{"formula": "stranskiite (CuZn2(AsO4)2)", "xc": "PBE", "theoretical band gap [eV]": 0.9}
{"formula": "Ca(BH4)2", "sg": "C2, No. 5", "xc": "HSE06", "theoretical band gap [eV]": 6.4}
{"formula": "chalcopyrite CaGeN2", "xc": "DD-RSH-CAM with spin-orbit coupling", "theoretical band gap [eV]": 4.6}
{"formula": "vacancy-ordered double perovskite K2PtBr6", "xc": "HSE06 with spin-orbit coupling", "theoretical band gap [eV]": 1.9}
{"formula": "CsMn4AsSe3", "sg": "Amm2, No. 38", "xc": "HSE06", "theoretical band gap [eV]": 2.5}
{"formula": "Hf5Sn2Te2S10", "sg": "C2/m, No. 12", "case": "no spin", "xc": "r²SCAN+rVV10", "theoretical band gap [eV]": 0.6}
{"formula": "Pb2LuTaO6", "sg": "R3, No. 146", "xc": "HSE06", "theoretical band gap [eV]": 4.1}
{"formula": "Hf2TeS3", "sg": "P3m1", "xc": "r2SCAN", "theoretical band gap [eV]": 0.0}
{"formula": "hexagonal perovskite CsMgCl3", "xc": "r²SCAN0", "theoretical band gap [eV]": 7.9, "experimental value": "band gap = 8.5 eV"}
{"formula": "BePO3F", "sg": "P31c, No. 159", "xc": "HSE06", "theoretical band gap [eV]": 7.8}
{"formula": "K2Ag2GeSe4", "sg": "Fddd, No. 70", "xc": "HSE06", "theoretical band gap [eV]": 2.0, "experimental value": "K2Ag2GeSe4 (orthorhombic): band gap = 2.0 eV"}
{"formula": "BaSc2ZrTe6", "sg": "P312, No. 149", "xc": "HSE06", "theoretical band gap [eV]": 0.8}
{"formula": "Ba2LaGaTe5", "sg": "Cmc21, No. 36", "xc": "HSE06", "theoretical band gap [eV]": 1.0}
{"formula": "BiCuS2", "sg": "P21/m, No. 11", "xc": "HSE06+D3", "theoretical band gap [eV]": 0.8, "experimental value": "BiCuS2 (Pnma): band gap = 1.65 eV (approximate value)"}
{"formula": "NaBaN", "sg": "P4/nmm, No. 129", "xc": "HSE06", "theoretical band gap [eV]": 0.6}
{"formula": "Tl2CdZrSe4", "sg": "I-42m, No. 121", "xc": "HSE06", "theoretical band gap [eV]": 1.7}
{"formula": "TbBe2H2", "sg": "P-3m1, No. 164", "xc": "PBE", "remark": "4f levels left out", "theoretical band gap [eV]": 0.0}
{"formula": "Hf5Zr4C", "sg": "R-3m", "case": "no spin", "xc": "r2SCAN", "theoretical band gap [eV]": 0.0}
{"formula": "Tl2Hf3Se4Br6", "sg": "P-3, No. 147", "xc": "HSE06", "theoretical band gap [eV]": 1.2}
{"formula": "Li3BaCuSe3", "sg": "Cmme, No. 67", "xc": "r²SCAN+rVV10", "theoretical band gap [eV]": 1.2}
{"formula": "Na2AgHgCl6", "sg": "P21/c, No. 14", "xc": "r²SCAN+rVV10", "theoretical band gap [eV]": 0.6}
{"formula": "Li3Cr2Os3O12", "sg": "R3, No. 146", "xc": "r2SCAN", "theoretical band gap [eV]": 0.7}
{"formula": "Pb2BeO3", "sg": "P321, No. 150", "xc": "PBE", "theoretical band gap [eV]": 2.6}
{"formula": "Ca4Fe3CrO8", "sg": "P-42m", "xc": "r2SCAN", "theoretical band gap [eV]": 0.0}